Simulation summary

* Ge2 Si1 Ta1 (space group P-4m2, no. 115): r2SCAN+SOC density of states N(E) averaged over approximately E_F ± 0.2 eV 0.706 states/eV per atom, average electron speed at the Fermi level 3.435 10⁵ m/s
* Al1 B3 N6 Sc2 (space group P-6, no. 174), at the lattice parameters of Ga₂AlB₃N₆: PBE+D3(BJ) (remark: doubtful) harmonic mean of the directional hole effective masses 2.054 mₑ
* Al1 Bi1 O6 Sc2 (space group R3, no. 146), +2% (0001) biaxial strain: DFT (PBEsol) V/N 11.7 Å³/atom
* ScSn2BiO6 (space group Imm2), at 2 GPa: DFT (PBE) m_e* 0.65 mₑ
* hcp Mg (space group P63/mmc), at 6 GPa: PW91 (remark: doubtful) density of states N(E) averaged over approximately E_F ± 0.2 eV 0.339 states/eV per atom
* cubic sodium selenoantimonate (space group I-43m, no. 217), -1% (001) biaxial strain: MACE-MPA-0 (machine-learned potential) (remark: without LO-TO splitting) highest-frequency Γ mode without LO–TO splitting 229 cm-1
* NaCl-type scandium monoselenide: PW91 density of states N(E) averaged over approximately E_F ± 0.2 eV 0.650 states/eV per atom, average electron speed at the Fermi level 6.195 10⁵ m/s
* B2 Co1 Ni1 (space group Amm2, no. 38), -3% (001) biaxial strain: DFT-LDA density of states N(E) averaged over approximately E_F ± 0.2 eV 0.481 states/eV per atom, average electron speed at the Fermi level 3.592 10⁵ m/s
* L12 MnNi₃: WC V/N 10.8 Å³/atom; vs expt.: volume 11.60 Å³/atom (diffraction)
* ordered Ge₀.₇₅Si₀.₂₅ (space group P3m1, no. 156), uniaxial ε_[0001] = -1.5%, ε_⊥ = 0: GFN1-xTB (tight binding) (remark: without LO-TO splitting) highest-frequency Γ mode without LO–TO splitting 331 cm-1
* Nb1 Se6 Te2 W3 (space group Pm, no. 6): PBE+D3(BJ) shortest Te–neighbor distance in the first coordination shell 2.722 Å, first-shell Te bond distance (max.) 2.768 Å
* ordered GaTe₀.₅S₀.₅ (space group R-3m, no. 166): SCAN density of states N(E) averaged over approximately E_F ± 0.2 eV 0.434 states/eV per atom, average electron speed at the Fermi level 8.338 10⁵ m/s